DFT results

Within PBE, MgCdSn2O6 [No. 146] (pressure: 4 GPa) is found to have a static permittivity of 11.6.
Experimentally, SiO2 (P6422) has a volume of 13.23 Å³/atom (diffraction). high quartz (silicon dioxide) was studied in LAK, where its volume equals 13.6 Å³/atom.